First-principles data

revPBE gives EuIrGe<sub>3</sub> [#107] a volume of 20.5 Å³ per atom.
SCAN predicts that zinc-blende InAs [F-43m] has a TO phonon at Γ of 210 cm⁻¹. In experiments on it, the zone-centre TO phonon is 210 cm⁻¹ (infrared reflection band edges).
HSE06+D3 gives D03 triiron aluminide a magnetic moment of 2.10 μB per atom. Experiment gives it a saturation moment per atom of 1.3 μB.
revPBE+D3 predicts that LaSbS<sub>2</sub>Br<sub>2</sub> [#14] has a formation energy of -1.38 eV per atom.
r2SCANh predicts that spinel-type potassium tetracyanozincate has a lattice constant a of 12.510 Å. Measurements on it find a = 12.54 Å (spinel).
PBEsol gives Mn4Nb2O9 [P-3c1] (remark: of the electrons alone, at long wavelengths) a refractive index of 3.03 and a birefringence of 0.159.
PBEsol gives InPS4 [I-4] a calculated least direct gap of 2.42 eV. Experimentally, it has a band gap of 3.44 eV.
rVV10 predicts that ruthenium diselenide [#205] has a formation energy of -0.36 eV per atom. Experiment gives it a formation enthalpy of -175.3 kJ/mol (298 K).
r2SCAN+rVV10 gives ZB gallium arsenide (remark: without LO-TO splitting) a highest zone-center phonon of 269 cm⁻¹. As measured, it has a highest zone-centre phonon of 267.5 cm⁻¹ (zone-centre TO phonon).
r2SCAN+D3 gives cubic thallium manganese chloride (remark: D3 may have made this false) a spin moment of Mn of 4.38 μB. Measurements on TlMnCl3 (phase not stated) find an ordered moment of 4.7 μB (for Mn, 4.2 K, neutron diffraction).
r2SCAN gives face-centered cubic iridium an elastic constant C66 of 278 GPa.
SCAN predicts that PbTaSe<sub>2</sub> [#187] has a longitudinal speed of sound of 3.25 km/s, a transverse speed of sound of 1.63 km/s and a Debye temperature of 172 K. Measurements on it find a Debye temperature of 161 K (from the low-temperature heat capacity, on a single crystal).
PET-MAD, Reuss's bound at 300 K, on a structure that the potential relaxed and DFT didn't gives rock-salt cesium hydride a bulk modulus of 8 GPa. In the lab, it shows a bulk modulus of 8 GPa (NaCl structure).
r2SCAN+D4 predicts that tetradymite-type Sb<sub>2</sub>Te<sub>2</sub>Se has a longitudinal speed of sound of 2.94 km/s, a transverse speed of sound of 1.74 km/s and a Debye temperature of 173 K.
vdW-DF2 predicts that skutterudite cobalt triarsenide has an isotropic shear modulus of 65.6 GPa, an isotropic Young's modulus of 155 GPa, an isotropic Poisson's ratio of 0.181, an elastic constant C11 of 179 GPa, an elastic constant C12 of 31.9 GPa and an elastic constant C13 of 31.9 GPa.
HSE06 predicts that orthorhombic dinickel silicide has a volume of 10.7 Å³ per atom. Measurements on it find a volume of 10.92 Å³/atom (diffraction).